Calculated properties

MgSiO3 in P2_1/c, +3% biaxial strain in the (100) plane, other dimensions held | PBEsol | min. optical phonon freq. at Γ (imag. as negative): 53.41 cm-1
L10 NiFe in P4/mmm, +6.75% shear strain between [001] and [110] | HSE12s | N(E) within ~0.2 eV of E_F: 0.406 states/eV per atom | degree of spin polarisation around E_F: -51.02 % | highest spin moment of any atom: 3.408 μ_B [experiment: unstrained Fe0.5Ni0.5 (alloy, Fm-3m): ordered moment 2.6 μB (for Fe, neutron diffraction and magnetometry)]
GaCoF6 in R-3, +0.75% uniaxial strain along [0001] | r2SCAN (remark: doubtful: the run may have ended in a false, metastable or unconverged electronic or spin state) | N(E) within ~0.2 eV of E_F: 0.647 states/eV per atom
Sr2FeZnO6 in Fm-3m, at 3 GPa | SCAN | net magnetic moment μ: 0.40 μB/atom
HgCoC4N4Se4 in I-4, -0.8% biaxial strain in the (001) plane | HSE06 | mean atomic volume: 24.5 Å³ per atom [experiment: unstrained HgCoC4N4Se4 (I-4): volume 21.00 Å³/atom (213 K, diffraction)]
KC2N2I in C2/m, +1% uniaxial strain along [010] | PET-OMat-S+D3(BJ) (machine-learned potential) | strain energy per atom: 0.108 meV/atom | axial stress under uniaxial loading (tensile positive): 0.105 GPa
Ru6Co in R-3m, at 1.5 GPa | r2SCAN | calculated E_g: 0.00 eV
La2Pt2In in P4/mbm | PBEsol | E_form: -1.02 eV/atom
ZrVS2Se2 in P-6m2 | r2SCAN+rVV10 (remark: doubtful: it includes the strain energy of another functional's geometry) | E_form: -1.11 eV/atom
RuAgCu2 in P2/m, +1.2% biaxial strain in the (001) plane | PET-OMat-S (machine-learned potential) | mean atomic volume: 14.1 Å³ per atom
Mo2ZrVSe8 in Pmm2 | rVV10 | mean atomic volume: 22.2 Å³ per atom
Al6N3As2Sb in Cm | r2SCAN | avg. 1NN shell distance (Al site): 1.987 Å
Ni2CuSn4 in R-3m, -1% biaxial strain in the (0001) plane | PET-OMAD-S (machine-learned potential) | strain energy per atom: 1.808 meV/atom | average in-plane stress (tensile positive): -1.602 GPa
β-cristobalite SiO2 in I-42d, +2.4% biaxial strain in the (100) plane | DD-r2SCANH | calculated E_g: 10.36 eV [experiment: unstrained SiO2 (phase not stated): band gap 9.0 eV (300 K)]
PbSn2HgTe4 in Cmmm | PBEsol | N(E) within ~0.4 eV of E_F: 0.322 states/eV per atom | ΔE relative to the P2/m configuration: -0.221 meV/atom
AgRh7 in R-3m | PBEsol | calculated E_g: 0.00 eV
Cd4MgS5 in I-4m2 | PBEsol | mean atomic volume: 24.3 Å³ per atom
C5H8Te3 in C2/c | GW (G0W0 from r2SCAN) | calculated E_g: 2.22 eV
α-ThSi2-type LaSi2 in I4_1/amd | rVV10+SOC | N(E) within ~0.4 eV of E_F: 0.529 states/eV per atom
Mn2IrO4 in P2/m | PBEsol | highest spin moment of any atom: 4.150 μ_B | ΔE relative to the Cmmm configuration: 91.74 meV/atom
Ba3Zn2Pb2Si2 in Cm | MACE-MPA-0 (machine-learned potential) (remark: without LO-TO splitting) | highest Γ-point phonon frequency: 275 cm-1
BaSrZn2Sn2 in P-3m1, -1.6% biaxial strain in the (0001) plane | r2SCAN | lattice constant a: 4.581 Å | c-axis lattice parameter: 9.696 Å | crystal density: 5.590 g/cm3 | mean nearest-neighbour distance: 2.953 Å | minimum distance from Zn to its nearest neighbors: 2.645 Å | maximum first-shell bond length around zinc: 2.645 Å
Cd2LaNi in Cmcm, +1.5% uniaxial strain along [010] | r2SCAN | maximum first-shell bond length around cadmium: 3.397 Å | average Poisson strain: -0.432 %
Ti2SiSbTe2 in P-4m2, on the lattice of Ti2SiAsTe2 | r2SCAN+D3(BJ) | N(E) within ~0.2 eV of E_F: 0.405 states/eV per atom | Hill shear modulus: 45.15 GPa | Hill Young's modulus E_H: 112.9 GPa | second-order elastic constant C11: 217.2 GPa | second-order elastic constant C12: 96.76 GPa | second-order elastic constant C13: 36.66 GPa
MgHg2S3 in Cm, Cm order | LDA | harmonic average of the effective mass of holes over crystal directions: 0.197 m_0
Zr3CrSi4C8 in P1 | optB88-vdW | calculated E_g: 0.00 eV
Ca4Ni4Cd in C2/m | r2SCAN+rVV10 | E_form: -0.11 eV/atom
HfTeHI in R3m | HSE06+D3 | calculated E_g: 2.03 eV
tetragonal Cu2CdGeSe4, +2% biaxial strain in the (001) plane, other dimensions held | PBEsol | strain energy per atom: 7.007 meV/atom
Na2Li2MgZnTe4 in Cm, +1.2% uniaxial strain along [010] | HSE06 | maximum first-shell bond length around sodium: 3.655 Å | average Poisson strain: -0.330 %
Li5NBr2 in Immm | HSE06 | calculated E_g: 3.37 eV
C28H20N2O4 in C2/c | HSE06+D3(BJ) | calculated minimum direct band gap: 1.910 eV